First-principles data

| compound | symmetry | system | method | calculated energy band gap [eV] | lab value |
|---|---|---|---|---|---|
| thorite (O₄SiTh) | - | (110) facet, t_film = 10.1 Å | PBEsol | 4.24 | - |
| InO₄V-III | - | - | PBEsol | 3.12 | - |
| AsIn₃PSb(100) slab | Imm2, #44 | t_film = 10.9 Å | PBEsol | 0.48 | - |
| CuZnO2 | - | (110) film, about 8 Å thick ({110} on the underlying tetragonal axes), with Ge for the outermost Cu | HSE03 | 2.34 | - |
| CdIrO₆Sr₃ | R3̄c, #167 | - | PBEsol | 0.00 | - |
| KBiS2 | R-3m | (11-20) surface, 12.3 Å film | PBE0@PBE | 3.24 | bulk KBiS2 (R-3m): band gap = 1.55 eV (powder, diffuse reflectance) |
| PtSbSr | P6̄m2, #187 | - | r2SCAN | 0.00 | - |
| SnSiO4 | Cmmm | - | HSE06@PBE | 4.32 | - |
| AgCrTe₂(112̄0) slab | P3̄m1, #164 | t_film = 4.2 Å | PBEsol | 0.00 | - |
| AlAs | - | - | HSE03 | 1.99 | band gap = 2.15 eV (zincblende, 298 K) |
| Cs₂I₉RbSn₃ | P3̄m1, #164 | - | r2SCAN | 0.45 | - |
| GaN(101̄0) slab | - | t_film = 5.6 Å | HSE06@PBE | 2.95 | bulk GaN (2H, P63mc): band gap = 3.4 eV |
| w-BN(101̄0) slab | P6₃mc, #186 | t_film = 4.4 Å | HSE06 | 5.60 | bulk BN (hexagonal, P63/mmc): band gap = 5.95 eV (single crystal, direct) |
| In₂S₃(0001) slab | R3̄c, #167 | t_film = 8.8 Å | PBE0@PBE | 3.40 | bulk In2S3 (beta, tetragonal, I41/amd): band gap = 2.0 eV (single crystal, optical absorption) |
| CdMg3S3Se | R3m | - | PBEsol | 2.30 | - |
| BrIPb | P3m1, #156 | atomically thin sheet, 2 ML | HSE06@PBE | 3.24 | - |
| InN(101̄0) slab | - | t_film = 9.2 Å | PBEsol | 0.34 | bulk InN (wurtzite, P63mc): band gap = 0.7 eV (298 K, approximate) |
| Ga2TeS | - | sheet | HSE03 | 1.47 | - |
| GeSb₂Te₄ | R3m, #160 | atomically thin sheet, 1 ML | rev-vdW-DF2 | 0.35 | - |
| 3R-MoSe2 | R3m | sheet, 2 layers | HSE06@PBE | 1.60 | MoSe2 (3-layer polytype, R3m): optical gap = 1.4 eV (nanostructure, 2 layers, 4 K, photoluminescence) |
| wurtzite SnC | P63mc | - | r2SCAN | 1.16 | - |
| CaO₆Ru₂Sr | I4̄2m, #121 | - | HSE06 | 0.00 | - |
| MgCd2ZnS2O2 | Amm2 | - | HSE06@PBE | 2.23 | - |
| GaAlNP | P3m1 | (11-20) surface, 7.0 Å film | HSE06 | 2.03 | - |